Calculated properties

1. ZrTiN2 (space group P-6m2, #187): PBEsol average DOS within approximately ±0.2 eV of the Fermi level 0.275 states/eV per atom
2. Ge2VSbSe5 (space group P3m1): LDA average DOS within approximately ±0.2 eV of the Fermi level 0.370 states/eV per atom, spin polarization around the Fermi energy 95.14 %, largest on-site spin moment 2.351 μ_B
3. rock salt HfC (space group Fm-3m, #225), under 5 GPa: PBEsol average DOS within approximately ±0.2 eV of the Fermi level 0.143 states/eV per atom, isotropically averaged Drude plasma energy 3.545 eV, orientationally averaged ρλ figure of merit 27.05 10⁻¹⁶ Ω m²
4. Hf2VSe6, two-dimensional structure, under an in-plane biaxial strain of +1%: PBE average DOS within approximately ±0.2 eV of the Fermi level 0.546 states/eV per atom, spin polarization around the Fermi energy 84.62 %, largest on-site spin moment 1.254 μ_B, ΔE vs. the undeformed cell 1.726 meV per atom, mean in-plane stress (σ_xx + σ_yy)/2 (negative in compression) 0.707 N/m
5. CuZr2 (space group C2/m, #12), -3.6% (010) biaxial strain, out-of-plane dimension fixed: PBEsol average DOS within approximately ±0.2 eV of the Fermi level 0.962 states/eV per atom, ΔE vs. the undeformed cell 43.71 meV per atom, mean biaxial stress (tension positive) -11.23 GPa
6. CuAu-type NiPt: PBE average DOS within approximately ±0.2 eV of the Fermi level 1.414 states/eV per atom, ⟨v_F⟩ 3.379 10⁵ m/s, spin polarization around the Fermi energy -60.21 %, largest on-site spin moment 0.764 μ_B; vs measured: Ni0.5Pt0.5 (alloy, Fm-3m): ordered moment 0.28 μB (for Ni, magnetic diffuse neutron scattering)
7. MgLaNi2S6 (space group Fm-3m): r2SCAN average DOS within approximately ±0.2 eV of the Fermi level 0.562 states/eV per atom
8. IrCoTiSi6 (space group P3m1), at 4.5 GPa: PBE average DOS within approximately ±0.2 eV of the Fermi level 0.386 states/eV per atom
9. Nb2SSe3 (space group P3m1, #156): GFN1-xTB (tight binding) average DOS within approximately ±0.2 eV of the Fermi level 1.510 states/eV per atom
10. hexagonal Ni2In (space group P6_3/mmc, #194): revPBE (remark: doubtful) average DOS within approximately ±0.2 eV of the Fermi level 0.615 states/eV per atom
11. Cr3Fe3Ir2 (space group P-6m2): PBEsol average DOS within approximately ±0.2 eV of the Fermi level 1.004 states/eV per atom
12. Co3Au3Sn2 (space group P-6m2, #187), biaxially strained by +3% in the (0001) plane: MS2 average DOS within approximately ±0.2 eV of the Fermi level 0.531 states/eV per atom, spin polarization around the Fermi energy -40.36 %, largest on-site spin moment 1.717 μ_B
13. hcp Co, -1% [0001] uniaxial strain: PBE average DOS within approximately ±0.2 eV of the Fermi level 0.794 states/eV per atom, ⟨v_F⟩ 3.895 10⁵ m/s, spin polarization around the Fermi energy -62.09 %, largest on-site spin moment 1.667 μ_B; vs measured: unstrained Co (P63/mmc): ordered moment 1.71 μB (powder, for Co)
14. B1 AlP: r2SCAN average DOS within approximately ±0.2 eV of the Fermi level 0.285 states/eV per atom, ⟨v_F⟩ 6.444 10⁵ m/s, total energy per atom referenced to the wurtzite (B4) structure 368.2 meV per atom
15. HfTa4C2N3 (space group R3m, #160), under 8 GPa: TPSS average DOS within approximately ±0.2 eV of the Fermi level 0.291 states/eV per atom
16. MoSiC2 (space group R3m): WC average DOS within approximately ±0.2 eV of the Fermi level 0.394 states/eV per atom, ⟨v_F⟩ 3.118 10⁵ m/s
17. Ir2Si (space group P6_3/mmc, #194), under 5 GPa: LDA average DOS within approximately ±0.2 eV of the Fermi level 0.464 states/eV per atom
18. Zr4CdAlC2 (space group P-6m2, #187), biaxially strained by +1.5% in the (0001) plane: PBE average DOS within approximately ±0.2 eV of the Fermi level 0.600 states/eV per atom, ΔE vs. the undeformed cell 6.239 meV per atom, mean biaxial stress (tension positive) 3.993 GPa
19. rock-salt ErSb (space group Fm-3m), +1% biaxial strain in the (111) plane: LDA average DOS within approximately ±0.2 eV of the Fermi level 8.404 states/eV per atom, ⟨v_F⟩ 0.427 10⁵ m/s, spin polarization around the Fermi energy -94.44 %, largest on-site spin moment 2.517 μ_B; vs measured: unstrained ErSb (Fm-3m): ordered moment 7 μB (for Er)
20. Ti2SiO (space group Cmmm, #65): PBEsol average DOS within approximately ±0.2 eV of the Fermi level 0.345 states/eV per atom, ⟨v_F⟩ 3.489 10⁵ m/s
21. LaPd2In (space group P6_3/mmc, #194): LDA (remark: doubtful: the average over energy may be far from the value at the Fermi level itself, and can even change the other way) average DOS within approximately ±0.2 eV of the Fermi level 0.536 states/eV per atom
22. MnFePt6 (space group Fm-3m): PBEsol average DOS within approximately ±0.2 eV of the Fermi level 0.878 states/eV per atom, spin polarization around the Fermi energy -2.25 %, largest on-site spin moment 3.592 μ_B
23. W (space group Fm-3m): r2SCAN average DOS within approximately ±0.2 eV of the Fermi level 1.209 states/eV per atom, ⟨v_F⟩ 4.903 10⁵ m/s
24. Zn2PBr (space group P-6m2, #187): r2SCAN average DOS within approximately ±0.2 eV of the Fermi level 0.117 states/eV per atom